First-principles data

compound, space group, case, method, remark, theoretical min. direct gap [eV], experimental value
PbCdSSe, P6₃mc, -, HSE06@PBE, -, 1.904, -
ordered AgI₀.₇₅Cl₀.₂₅, Pm-3m, -, PBE+D3, -, 2.104, -
W₂MoTe₂SSe₃, -, "2D slab, biaxial strain ε∥ = +0.75%", HSE06@PBE, -, 1.798, -
MgB2HfO6, R-3, -, HSE03, -, 6.688, -
GaAl₂P₃, Cmc2₁, "Cmc21 ordering, 44% unlike pairs", HSE06@PBE, -, 2.598, -
RbO3Br, R3m, -, hybrid DFT (HSE06), -, 5.219, -
In3PAs2, P3m1, "+3% biaxial strain in the (0001) plane, other dimensions held", RPBE, doubtful: the gap is so narrow that the bands may be crossed or inverted, 0.055, "unstrained In3PAs2 (alloy, F-43m): band gap 0.7 eV (0 K, transmission edge and photoluminescence)"
ordered Al₀.₇₅In₀.₂₅N, Pm-3m, under 6 GPa pressure, DFT-PBE, -, 3.675, -
PbTe (lead telluride), P6₃/mmc, -, HSE06@PBE, -, 1.464, "PbTe (rocksalt, Fm-3m): smallest direct gap 0.32 eV (300 K)"
RbBr (rubidium bromide), Pm-3m, "(001) biaxial strain, ε = -2%", HSE06@PBE, -, 5.861, "unstrained RbBr (rocksalt, Fm-3m): band gap 7.4 eV"
ordered Ge₀.₆₂₅Si₀.₃₇₅, P3m1, under 1.5 GPa pressure, PBE0, -, 1.658, -
Cd₃S₂Se, C2, at the lattice parameters of Hg₃S₂Se, HSE06@PBE, -, 1.171, -